| Formula | Space group | Case | Functional | Remark | Result | expt. |
|---|---|---|---|---|---|---|
| AgH3NBr | #11 | - | r2SCAN meta-GGA | - | a-axis length 4.240 Å; b-axis lattice constant 5.887 Å; c-axis lattice parameter 6.828 Å; D_calc 4.019 g/cm3; avg. NN distance r_NN 1.467 Å; conventional-cell β 96.79 deg | a = 4.193, b = 5.873, c = 6.757 Å (100 K, X-ray diffraction, on the paper's own axes) |
| Na3Li2InO4 | #5 | - | r2SCAN meta-GGA | - | D_calc 3.100 g/cm3; avg. NN distance r_NN 2.057 Å; a-axis length 5.327 Å; b-axis lattice constant 10.40 Å; c-axis lattice parameter 5.246 Å; conventional-cell β 105.3 deg | - |
| CdInGaSe2Te2 | #5 | +1.2% uniaxial deformation along [001] | r2SCAN meta-GGA | without LO-TO splitting | highest phonon wavenumber at q = 0 (without LO–TO splitting) 237 1/cm | - |
| K2Li4BiAs | #25 | - | PBEsol+D3(BJ) | - | ΔE_f -0.55 eV atom⁻¹ | - |
| zinc oxide | - | - | HSE06 hybrid DFT | - | calculated band gap E_g 2.51 eV | band gap 3.37 eV (wurtzite, bulk) |
| Ba2CaSeO6 | #225 | - | HSE06 hybrid DFT | - | D_calc 5.935 g/cm3; avg. NN distance r_NN 2.071 Å; a-axis length 8.184 Å; average distance between Ba and its 6 nearest neighbours 2.904 Å; average distance between Ca and its 6 nearest neighbours 2.290 Å | - |
| Ag2NaAsSe4 | I-4 | - | r2SCAN meta-GGA | - | ΔE_f -0.31 eV atom⁻¹ | - |
| zinc-blende SnC | F-43m | - | HSE06 hybrid DFT | - | calculated band gap E_g 1.60 eV | - |
| CuGaGe | #216 | - | r²SCAN+rVV10 | - | cell volume per atom 16.1 A^3/atom | - |
| NaSr2InI2Br4 | P1 | at 1 GPa | r2SCAN meta-GGA | - | first-shell Br bond distance (max.) 3.342 Å; relative change in volume ΔV/V_0 -5.122 % | - |
| NiPt3 | #47 | - | PBEsol+SOC | - | net magnetization 0.25 μ_B/atom | - |
| LaCoSn5 | #123 | - | optB86b-vdW | - | mean density of states in a window of roughly ±0.2 eV centred on E_F 0.624 states/eV per atom | - |
| CrAlF6 | #148 | - | HSE06 hybrid DFT | - | calculated band gap E_g 5.51 eV | - |
| Sn3Se4Te2 | #164 | -1.6% uniaxial deformation along [11-20] | r²SCAN+D3(BJ) | without LO-TO splitting | highest phonon wavenumber at q = 0 (without LO–TO splitting) 246 1/cm | - |
| Ba4PTe2I | I4/mmm | - | DFT (PBEsol) | - | electron effective mass 0.33 m₀ | - |
| Al5N2AsSb2 | #8 | - | DFT (PBEsol) | - | compression modulus 83 GPa | - |
| NbAuAl2 | #123 | - | HSE06 hybrid DFT | - | second-order elastic constant C13 121.3 GPa; second-order elastic constant C33 180.2 GPa; second-order elastic constant C44 56.09 GPa; Hill-averaged Poisson ratio 0.359; aggregate compressional wave velocity V_P 4.892 km s⁻¹; speed of sound (shear waves, polycrystal) 2.296 km s⁻¹ | - |
| Sr2PdAgP2 | #187 | - | HSE06 hybrid DFT | - | calculated band gap E_g 0.00 eV | - |
| YScCu2Ga2 | P-3m1 | at 3 GPa | SevenNet-0 (machine-learned potential) | without LO-TO splitting | highest phonon wavenumber at q = 0 (without LO–TO splitting) 206 1/cm | - |
| chalcopyrite zinc tin phosphide | - | - | optB88-vdW | doubtful: it includes the strain energy of another functional's geometry | ΔE_f -0.21 eV atom⁻¹ | formation enthalpy -86.6 kJ/mol |
| magnesium orthotitanate | #164 | [1-100]–[0001] shear strain: +1.5% | r2SCAN meta-GGA | without LO-TO splitting | highest phonon wavenumber at q = 0 (without LO–TO splitting) 772 1/cm | unstrained Mg2TiO4 (alloy, Fd-3m): highest zone-centre phonon 728 cm⁻¹ (Raman spectroscopy) |
| InGaAl2N4 | #111 | -1% (001) biaxial strain | PBEsol+D3(BJ) | - | calculated band gap E_g 1.96 eV | - |
| Mo2Ag2Cu | #107 | pressure: 8 GPa | HSE12s+SOC | - | mean density of states in a window of roughly ±0.2 eV centred on E_F 0.537 states/eV per atom | - |
| strontium peroxide | #63 | +1% (001) biaxial strain | r2SCAN meta-GGA | - | total (electronic + ionic) dielectric constant 6.5 | - |